{"compound": "cubic InNbO₄", "space_group": "F-43m, #216", "experiment": "InNbO4 (P2/c): volume = 11.96 Å³/atom (diffraction)", "method": "WC", "volume [Å³/atom]": 30}
{"compound": "monoclinic Ba₃S₈Si₂Sr", "space_group": "C2, #5", "method": "hybrid DFT (HSE06)", "calculated band gap [eV]": 4.1}
{"compound": "orthorhombic Ag₂F₅Sc", "space_group": "Immm, #71", "system": "at p = 6 GPa", "method": "DFT (PBEsol)", "static dielectric constant": 9}
{"compound": "HgInPSe", "space_group": "R3m", "method": "DFT (PBEsol)", "lowest optical phonon at the zone centre (negative if imaginary) [cm⁻¹]": 30.56}
{"compound": "β-TaNO", "space_group": "P21/c", "experiment": "volume = 10.66 Å³/atom (diffraction)", "method": "DFT (LDA)", "volume [Å³/atom]": 10}
{"compound": "rhombohedral LaLuO₆SiZn", "space_group": "R3, #146", "method": "SevenNet-0 (machine-learned potential)", "volume [Å³/atom]": 11}
{"compound": "PtAl6Ge2", "space_group": "P-62m", "method": "hybrid DFT (HSE06)", "density of states within about 0.2 eV of the Fermi level [states/eV per atom]": 0.225}
{"compound": "VRu2", "space_group": "Immm", "method": "vdW-DF3-opt1", "density of states within about 0.2 eV of the Fermi level [states/eV per atom]": 1.398, "mean Fermi velocity [10⁵ m/s]": 3.364}
{"compound": "half-Heusler GePdZr", "method": "DFT (LDA)", "calculated smallest direct gap [eV]": 1.210}
{"compound": "MgK2ZnF6", "space_group": "Fm-3m", "method": "DFT (PBEsol)", "mean electron effective mass [m_e]": 0.51}
{"compound": "Ga4AlP5", "space_group": "Imm2", "method": "r2SCAN-L", "remark": "doubtful", "mean electron effective mass [m_e]": 0.36}
{"compound": "cubic BiIn", "space_group": "F-43m, #216", "method": "DFT (PBEsol)", "remark": "doubtful", "energy relative to the P4/nmm structure [meV/atom]": 68.98}
{"compound": "Cu3Au-type Ir₃Nb", "system": "+3% strain along [111], no Poisson relaxation", "method": "DFT (LDA)", "density of states within about 0.2 eV of the Fermi level [states/eV per atom]": 0.431, "mean Fermi velocity [10⁵ m/s]": 5.796}
{"compound": "rhombohedral LaPtSi₂", "space_group": "R-3m, #166", "method": "DFT (r2SCAN)", "resistivity from phonons at 300 K (in the basal plane) [μΩ cm]": 22.34, "resistivity from phonons at 300 K (along c) [μΩ cm]": 26.14, "electron-phonon coupling constant λ": 0.362, "electrons' mean free path at 300 K [nm]": 8.629}
{"compound": "SrMgAu2Sn", "space_group": "I-4m2", "method": "DFT (PBEsol)", "density of states within about 0.2 eV of the Fermi level [states/eV per atom]": 0.535, "shear modulus (Hill average) [GPa]": 19.74, "Young's modulus (Hill average) [GPa]": 53.96, "elastic constant C11 [GPa]": 82.84, "elastic constant C12 [GPa]": 51.73, "elastic constant C13 [GPa]": 61.49}
{"compound": "tetragonal AlGa₂Ti", "space_group": "I4/mmm, #139", "method": "DFT (r2SCAN)", "resistivity times mean free path, ρλ (in the basal plane) [10⁻¹⁶ Ω m²]": 14.80, "resistivity times mean free path, ρλ (along c) [10⁻¹⁶ Ω m²]": 14.24}